* ScAlTaVO8 (I-4): DFT-PBEsol mean atomic volume 10.0 Å^3/atom
* ordered AlP0.6Sb0.4 (Cm, monoclinic): DFT (r2SCAN) mean atomic volume 23.7 Å^3/atom
* B1 calcium selenide: DFT (LDA) mean atomic volume 24.4 Å^3/atom
* ordered Sc0.25Ga0.25Al0.5N (P4mm, tetragonal): SevenNet-l3i5 (machine-learned potential) mean atomic volume 9.6 Å^3/atom
* ordered In0.5Al0.375Ga0.125S0.375Se0.625 (Pm, monoclinic): DFT (LDA) mean atomic volume 25.0 Å^3/atom
* titanium dioxide (P3221, trigonal): SevenNet-l3i5 (machine-learned potential) mean atomic volume 20.2 Å^3/atom [experiment: TiO2 (P42/mnm): volume = 10.41 Å³/atom (diffraction)]
* ordered Sb2Se0.5Te2.5 (C2/m, monoclinic): rev-vdW-DF2 mean atomic volume 31.8 Å^3/atom
* AlTa (P-6m2, hexagonal): PET-OMat-S (machine-learned potential) mean atomic volume 17.2 Å^3/atom
* CdPbSnS3 (Pm): PET-MAD-S 1.6 (machine-learned potential) mean atomic volume 24.9 Å^3/atom
* ordered BaHf0.25Zr0.75S3 (P-1, triclinic): DFT (r2SCAN) mean atomic volume 25.0 Å^3/atom
* ordered In0.2Ga0.8As (I-4, tetragonal): GFN1-xTB (tight binding) mean atomic volume 24.2 Å^3/atom
* AuCu (P-6m2): EAM (force field) mean atomic volume 13.9 Å^3/atom [experiment: AuCu (P4/mmm): volume = 14.39 Å³/atom (diffraction)]